First-principles data

crystal; symmetry; case; functional; remark; result; experiment
Al7Cu2Ru5; P4/mmm; -; PET-OMat-S (machine-learned potential); -; energy of formation -0.6 eV per atom; -
Cd4Mg2Se3Te3; P3m1; -2.4% uniaxial deformation along [11-20], cell otherwise fixed; MACE-MPA-0+D3(BJ) (machine-learned potential); -; "energy relative to the unstrained cell 3.382 meV/atom; uniaxial stress, positive in tension -1.467 GPa"; -
TiSSe; P63mc; -; DFT-LDA; -; volume 19 Å³ per atom; -
beta-Si3N4; -; uniaxial strain ε = +2% along [0001]; DFT (PBEsol); -; uniaxial stress, positive in tension 9.351 GPa; -
BiSbSe3; Cm; -; r²SCAN+D3(BJ); doubtful: it includes the strain energy of another functional's geometry; energy of formation -0.3 eV per atom; -
ordered AlP0.5Sb0.5; R3m; ε_biax = -0.8% in the (0001) plane; DFT (PBEsol); -; calculated smallest direct gap 0.391 eV; -
Ge3Si5; Cm; +1% uniaxial strain along [100]; Tersoff (force field); -; volume 21 Å³ per atom; -
Cu3Ba2LuO6; P4/mmm; ε_biax = -1% in the (110) plane; r2SCAN meta-GGA; -; "lattice constant a 3.814 Å; lattice constant c 11.81 Å; density 7.116 g/cm³; mean distance to the nearest neighbour 2.056 Å; shortest distance from Cu to its first shell of neighbours 1.792 Å; longest distance from Cu to its first shell of neighbours 1.915 Å"; unstrained Cu3Ba2LuO6 (P4/mmm): a = 3.84, c = 11.841 Å (diffraction)